Computed values

| Formula | Space group | System | Functional | Remark | Calculated electronic band gap [eV] | experiment |
|---|---|---|---|---|---|---|
| Ir₃Co₄ | I4/mmm | (001) surface, 12.2 Å slab | DFT-r2SCAN | - | 0.00 | - |
| Sr₂AsI | R3̄m | (112̄0) surface, 18.2 Å slab | DFT-HSE06 | - | 1.74 | - |
| TaPd₂Cu | I4/mmm | - | r2SCAN-L | - | 0.00 | - |
| SrGaAlSe₄ | P4/nbm | (101) surface, 4.8 Å slab | BEEF-vdW | - | 2.21 | - |
| Ag₂GeSeTe₂ | Cmc2₁ | - | DFT (LDA) | - | 0.00 | - |
| SrCa₂Ir | Cmcm | - | DFT (LDA) | - | 0.00 | - |
| Na3BiO4 | P2/c | - | DFT-r2SCAN | - | 1.61 | band gap 2.61 eV (monoclinic, powder) |
| TaPdNiTe₃ | P2₁/m | nanosheet, 1 monolayer | rVV10 | - | 0.00 | - |
| Ti₃Pd₄In₂ | P3̄m1 | (101̄0) surface, 3.8 Å slab | PBEsol+DMFT | - | 0.00 | - |
| Sr₂Sb₂O₇ | Cmcm | - | DFT-PBEsol | - | 0.00 | Sr2Sb2O7 (weberite, Imma): band gap 4.0 eV |
| Co₄ZrNbGe₄ | Cmmm | - | HISS+SOC | - | 0.00 | - |
| Sr₄Zn₂As₂BiSb | Cm | - | DFT-PBEsol | doubtful: the gap is so narrow that the bands may be crossed or inverted | 0.06 | - |
| Rb₂LiVS₄ | Fddd | (010) surface, 16.3 Å slab | DFT-HSE06 | - | 2.13 | - |
| IrRh2Zn | I4/mmm | (100) surface, 7.6 Å film | DFT-PBEsol | - | 0.00 | - |
| La₂Rh₅B₄ | Fmmm | - | DFT-HSE06 | - | 0.00 | - |
| CoIn₂Te₄ | C2 | - | DFT-r2SCAN | - | 0.55 | - |